Simulation summary

When Nb<sub>5</sub>WC<sub>3</sub>N<sub>3</sub> (P3m1) is calculated with BEEF-vdW, the electronic density of states near the Fermi level (within about 0.4 eV) is 0.391 states/eV per atom.
We ran r2SCAN on Hf4CN (Cmmm) and found that its electronic density of states near the Fermi level (within about 0.2 eV) is 0.407 states/eV per atom.
We ran r2SCAN on Sn<sub>4</sub>SiC<sub>3</sub> (P-6m2) (remark: doubtful) and found that its electronic density of states near the Fermi level (within about 0.2 eV) is 0.335 states/eV per atom.
We ran EAM (force field) on FePt3 (I4/mmm) and found that its V/N is 13.9 Å³ per atom. In the lab, FePt3 (Pm-3m) shows a volume of 14.42 Å³/atom (diffraction).
We ran PET-OMat-S (machine-learned potential) on Ba<sub>5</sub>V<sub>5</sub>O<sub>14</sub> (P-3m1) (biaxially strained by +1.5% in the (0001) plane) and found that its ΔE vs. the undeformed cell is 3.891 meV atom⁻¹ and its ⟨σ<sub>∥</sub>⟩ (tension positive) is 2.651 GPa.
When Ni2SiO4 (Fd-3m) (at 20 GPa) is calculated with HSE06, the unit-cell edge length a is 7.848 angstrom, the density is 5.756 g/cm³, the mean nearest-neighbour distance is 1.734 angstrom, the d<sub>min</sub>(O–first shell) is 1.626 angstrom, the longest O–neighbour distance in the first coordination sphere is 1.626 angstrom and the relative change in volume ΔV/V<sub>0</sub> is -7.268 %. As measured, Ni2SiO4 (spinel, Fd-3m) has a = 8.02 Å (high-pressure form). As measured, Ni2SiO4 (spinel, Fd-3m) at ambient pressure has a density of 5.35 g/cm³ (298 K, X-ray).
When CrIBr2 (C2) (spins alternating (100) planes) is calculated with rVV10, the magnetic moment per atom is 0.00 μB per atom.
When beta-Cr<sub>2</sub>N (P-31m) (under uniaxial strain of +3% in the [1-100] direction) is calculated with r²SCAN-L, the electronic density of states near the Fermi level (within about 0.2 eV) is 1.072 states/eV per atom, the ΔE vs. the undeformed cell is 7.856 meV atom⁻¹ and the uniaxial tensile stress (negative in compression) is 9.293 GPa.
We ran MS1 on LaB4C4 (P-6m2) and found that its electronic density of states near the Fermi level (within about 0.2 eV) is 0.406 states/eV per atom.
We ran PBEsol on Ni4In3Sn3 (P3m1) (remark: doubtful) and found that its electronic density of states near the Fermi level (within about 0.2 eV) is 0.422 states/eV per atom.
We ran r2SCAN on YbNiIn<sub>2</sub> (Cmcm) and found that its longest In–neighbour distance in the first coordination sphere is 3.392 angstrom.
We ran r²SCAN+rVV10 on PtC2O4 (P21/c) and found that its formation enthalpy is -0.87 eV per atom.
When ScRh4In3 (R-3m) (+6.75% shear strain between [1-100] and [0001]) is calculated with r²SCAN+SOC (remark: doubtful: the average over energy may be far from the value at the Fermi level itself, and can even change the other way), the electronic density of states near the Fermi level (within about 0.2 eV) is 0.465 states/eV per atom.
When B3AlP4 (Amm2) is calculated with PBEsol, the V/N is 13.7 Å³ per atom.
We ran HSE03 on TiIn (P4/mmm) and found that its calculated E<sub>gap</sub> is 0.00 eV.
When ZrPdSi (P-62m) is calculated with LDA, the electronic density of states near the Fermi level (within about 0.2 eV) is 0.416 states/eV per atom and the relative energy vs. the Pnma polymorph is 48.22 meV atom⁻¹.
We ran PBEsol on CdBe<sub>2</sub>ZnS<sub>4</sub> (P3m1) and found that its directional harmonic mean hole mass ⟨1/m<sub>h</sub>*⟩⁻¹ is 0.671 m₀, its isotropic shear modulus μ (Hill approximation) is 34.98 GPa, its isotropic Young's modulus in the Voigt–Reuss–Hill (VRH) scheme is 91.27 GPa, its second-order elastic constant C<sub>11</sub> is 118.5 GPa and its second-order elastic constant C<sub>12</sub> is 51.26 GPa.
When PdPtNi<sub>6</sub> (P-6m2) (alternating spin-up and spin-down (0001) planes) is calculated with BLYP (remark: doubtful: it includes the strain energy of another functional's geometry), the total energy relative to the FM-initialised calculation is 69.03 meV per Ni atom.
When V5MoSi2 (P-4m2) is calculated with PET-OMat-S (machine-learned potential), the formation enthalpy is -0.47 eV per atom.
We ran r2SCAN on Cu<sub>2</sub>CrSnSe<sub>4</sub> (I-42m) and found that its electronic density of states near the Fermi level (within about 0.2 eV) is 0.411 states/eV per atom, its spin polarisation of the electronic states near the Fermi level is 97.88 % and its largest on-site spin moment is 3.823 Bohr magnetons.
When monoclinic GeInSbTe₄ (Cm) (fixed GeBiSbTe₄ cell) is calculated with LDA, the electronic density of states near the Fermi level (within about 0.4 eV) is 0.272 states/eV per atom.
We ran r2SCAN on Ti5Cr (Cmmm) (+4.5% shear strain between [001] and [010]) and found that its mean nearest-neighbour distance is 2.585 angstrom, its d<sub>min</sub>(Ti–first shell) is 2.397 angstrom and its longest Ti–neighbour distance in the first coordination sphere is 3.387 angstrom.
When BaMgAuSi<sub>2</sub> (I-4m2) is calculated with r2SCAN, the electronic density of states near the Fermi level (within about 0.2 eV) is 0.276 states/eV per atom, the isotropic shear modulus μ (Hill approximation) is 48.00 GPa, the isotropic Young's modulus in the Voigt–Reuss–Hill (VRH) scheme is 117.0 GPa, the second-order elastic constant C<sub>11</sub> is 121.2 GPa, the second-order elastic constant C<sub>12</sub> is 38.57 GPa and the second-order elastic constant C<sub>13</sub> is 44.17 GPa.
We ran CHGNet 0.3.0 (machine-learned potential) on SrN (C2/m) (+6.75% shear strain between [100] and [010]) and found that its ΔE vs. the undeformed cell is 0.554 meV atom⁻¹ and its τ<sub>shear</sub> is 0.197 GPa.
We ran PBEsol on H<sub>4</sub>PbNCl<sub>3</sub> (R3) and found that its formation enthalpy is -0.85 eV per atom.
We ran r2SCAN on TiWNi<sub>2</sub>Si<sub>2</sub> (P2<sub>1</sub>/m) (under an applied pressure of 7.5 GPa) and found that its V/N is 12.3 Å³ per atom.
When Y<sub>3</sub>O<sub>2</sub> (R-3m) is calculated with r2SCAN, the V/N is 18.0 Å³ per atom.
When TaWIrNi<sub>5</sub> (Amm2) is calculated with PET-OMat-S (machine-learned potential) (remark: without LO-TO splitting), the maximum zone-center phonon frequency (no LO-TO splitting) is 265 cm^-1.
When InGa<sub>5</sub>BSb<sub>7</sub> (R3m) is calculated with LDA, the electronic density of states near the Fermi level (within about 0.4 eV) is 0.058 states/eV per atom.
We ran r²SCAN+D3(BJ) on C<sub>7</sub>H<sub>5</sub>Br<sub>2</sub>NO<sub>2</sub> (P-1) (under uniaxial strain of -2% in the [001] direction) and found that its directional harmonic mean hole mass ⟨1/m<sub>h</sub>*⟩⁻¹ is 2.779 m₀.
We ran LDA on CoAu<sub>3</sub>In<sub>3</sub>Sn (Pmm2) (spin-polarized, FM) and found that its electronic density of states near the Fermi level (within about 0.4 eV) is 0.562 states/eV per atom, its spin polarisation of the electronic states near the Fermi level is -18.86 % and its largest on-site spin moment is 0.540 Bohr magnetons.
We ran r²SCAN+SOC on MgTaCo<sub>2</sub> (Fm-3m) (fixed MgTaRu<sub>2</sub> cell) and found that its magnetic moment per atom is 0.26 μB per atom.